DFT results

Compound  Symmetry  Theory  Theoretical VBM–CBM gap [eV]  experimental value
cesium antimony bromide (Cs3Sb2Br9)  P-3m1  HSE06  2.4  optical gap 2.31 eV (layered vacancy-ordered perovskite, powder, UV-vis reflectance)
rhombohedral boron nitride  -  DD-r²SCANH  6.6  optical gap 5.95 eV (3-layer polytype, 8 K, micro-photoluminescence)